DFT results

AM05 run on Cs2SiCl6 (Fm-3m) (remark: doubtful: it includes the strain energy of another functional's geometry) finished: E_f = -1.55 eV/atom
GGA-PBE run on CdZnSeTe (R3m) finished: E_f = -0.55 eV/atom
GGA-PBE run on Hf2TiSnO8 (P2) finished: E_f = -2.90 eV/atom
SevenNet-l3i5 (machine-learned potential) run on Ca2Y2CAs2 (P-6m2) finished: E_f = -0.69 eV/atom
PET-OMat-S (machine-learned potential) run on Ru2CuAl (Pmn2_1) finished: E_f = -0.11 eV/atom
GGA-PBEsol run on CuTe2I (P2_1/c) finished: E_f = -0.18 eV/atom
PBE+D3(BJ) run on NaCl-type LuS finished: E_f = -2.08 eV/atom; vs experiment: formation enthalpy = -416.6 kJ/mol (powder, 298 K, Knudsen effusion mass spectrometry with Gibbs-Duhem integration)
GGA-PBEsol run on HfTiW2O8 (P1) finished: E_f = -2.55 eV/atom
LAK run on BaSrZrRuO6 (F-43m) (remark: doubtful: it includes the strain energy of another functional's geometry) finished: E_f = -2.87 eV/atom
PET-OMAD-S (machine-learned potential) run on PdAg2ZnAl4 (Amm2) finished: E_f = -0.22 eV/atom
r²SCAN run on Ti3Co2PtGeSi2 (Amm2) (remark: doubtful: it includes the strain energy of another functional's geometry) finished: E_f = -0.76 eV/atom
SevenNet-l3i5+D3(BJ) (machine-learned potential) run on Cs2SnCl2I4 (I4/mmm) finished: E_f = -1.37 eV/atom
GGA-PBEsol run on MgZn3F8 (Immm) finished: E_f = -2.62 eV/atom
PET-OMat-S (machine-learned potential) run on Ni6Cd2HgPb3 (P-6m2) finished: E_f = 0.06 eV/atom
GGA-PBEsol run on KRb3Bi8 (P-4m2) finished: E_f = -0.32 eV/atom
PET-MAD-S 1.6 (machine-learned potential) run on SnGe3Te4 (Pm-3m) finished: E_f = -0.06 eV/atom